Simulation summary

r²SCAN+D3(BJ) predicts that a two-dimensional structure of ErHCl (2L, θ = 180°, Cl atop Cl) has a calculated band-gap energy of 0.00 eV.
SCAN predicts that TaWS4 (R3m) (superlattice with a 1 + 1 repeat) has a calculated band-gap energy of 0.00 eV.
When AgInTe2 (I-42d) is measured, the volume is 33.02 Å³/atom (diffraction). r²SCAN+rVV10 predicts that AgInTe2 (Pmn21) has a volume of 33.7 Å³ per atom.
r²SCAN gives PtAuNiGa (P4/mmm) (superlattice with a 2 + 2 repeat) (remark: doubtful: it includes the strain energy of another functional's geometry) a formation energy of -0.24 eV per atom.
MACE-MPA-0 (machine-learned potential) predicts that Mg4Ag6InHg (P21/m) (2 + 2 superlattice) has a volume of 18.9 Å³ per atom.
MS-B86bl gives PdPtZn2O4 (R-3m) (1 + 1 superlattice) (remark: doubtful: it includes the strain energy of another functional's geometry) a formation energy of -0.60 eV per atom.
MS1 predicts that Ti2As (I4/mmm) has a density of electronic states g(E) within roughly 0.4 eV on either side of the Fermi level of 0.674 states/eV per atom.
GGA-PBEsol gives BaSrMgZnSi2 (Pm) (superlattice with a 2 + 2 repeat) a formation energy of -0.40 eV per atom.
LDA gives ZrTiSiGe (Pmm2) (superlattice with a 2 + 2 repeat) a density of electronic states g(E) within roughly 0.4 eV on either side of the Fermi level of 0.562 states/eV per atom.
r²SCAN gives Sr2Cu2AlGaN2 (P2_1/m) (superlattice with a 2 + 2 repeat) a formation energy of -0.55 eV per atom.
HSE predicts that SrZn2Bi2 (I4/mmm) has a density of electronic states g(E) within roughly 0.4 eV on either side of the Fermi level of 0.253 states/eV per atom.
r²SCAN gives MnNi5 (Amm2) a magnetic moment of 1.19 μB/atom.